Task: estimate the PBE result for a theta-Al2O3(001) slab (16.5-Å-thick slab).
Answer: VBM depth below vacuum 6.55 eV

Task: estimate the LDA result for a sheet of B2CTe in P3m1 (1 layer).
Answer: DOS near EF (about ±0.2 eV) 0.265 states/eV per atom

As measured, La2MgO6Ti (P21/c) has a volume of 12.10 Å³/atom (diffraction).
Task: estimate the PBEsol result for double perovskite La2MgO6Ti.
Answer: cell volume per atom 12.0 Å^3/atom

Task: estimate the AM05 result for a neutral niobium-on-tantalum antisite defect in N3Nb2Ta in P-6m2 (24-atom cell, chemical potentials of the pure elements) (remark: doubtful: it includes the strain energy of another functional's geometry).
Answer: defect formation enthalpy ΔHf 0.01 eV